Computed values

We ran r2SCAN meta-GGA on a two-dimensional crystal of W3MoS7Te (-2.4% biaxial strain in its plane) (remark: doubtful) and found that its hole eff. mass (directional harmonic avg.) is 8.470 m_e. When SnSi3O8 [P2/m] is calculated with SevenNet-l3i5 (machine-learned potential), the mean atomic volume is 9.0 A^3/atom. When ordered Sc0.5Al0.5N [P-6m2] (+3% shear strain between [1-100] and [0001]) is calculated with DFT-LDA, the E_strained − E_unstrained is 5.043 meV/atom and the shear stress component is 4.729 GPa. We ran TPSS on hcp Ta [P63/mmc] (remark: doubtful: it includes the strain energy of another functional's geometry) and found that its energy relative to the body-centred cubic (bcc) structure is 290.4 meV/atom. When FeVO4 [Cmmm] is calculated with GGA-PBE (remark: doubtful: it includes the strain energy of another functional's geometry), the formation enthalpy is -1.83 eV per atom. As measured, FeVO4 (P-1) has a formation enthalpy of -2.0072 eV/atom (298 K). We ran GGA-PBEsol on ordered AlP0.5Sb0.5 [P4/mmm] (at 6 GPa) and found that its cell length a is 3.755 Å, its c lattice constant is 5.266 Å, its calculated density is 4.623 g/cm^3, its average distance from each atom to its closest neighbor is 2.633 Å, its shortest center-to-vertex distance in the Al coordination polyhedron is 2.633 Å and its d_max from Al to its first coordination shell is 2.655 Å. When ordered Ta0.5Nb0.5C [P-6m2] is calculated with GGA-PBE, the formation enthalpy is -0.22 eV per atom. We ran GGA-PBE on CuAl [Pm-3m] and found that its calculated density is 5.607 g/cm^3, its average distance from each atom to its closest neighbor is 2.592 Å, its cell length a is 2.993 Å and its mean Cu-site bond distance (CN = 8) is 2.592 Å. As measured, CuAl (body-centered orthorhombic) has a density of 5.13 g/cm³. When LaSc2N3 [P-3m1] is calculated with PBE0 (remark: doubtful: the step to a band edge, which was taken from another method's bands, may not hold here), the calculated band-gap energy is 1.31 eV. We ran GGA-PBEsol on AlSb and found that its shear modulus (VRH average) is 28.73 GPa, its Young's modulus (Voigt–Reuss–Hill average) is 73.18 GPa and its relative energy E_rel (reference: I-4m2 structure) is -166.9 meV/atom. Experimentally, it has a shear modulus of 32.5 GPa (isotropic average) and a Young's modulus of 79.4 GPa (zincblende, isotropic polycrystal average). We ran PET-OMat-S (machine-learned potential) on ThAu2 [P6/mmm] and found that its mean atomic volume is 22.8 A^3/atom. In experiments on it, the volume is 22.06 Å³/atom (diffraction). When monoclinic In2Ge2O7 (at 3 GPa) is calculated with HSE06@PBE, the calculated lowest direct bandgap is 3.945 eV. Measurements on In2Ge2O7 (C2/m) at ambient pressure find a band gap of 4.43 eV.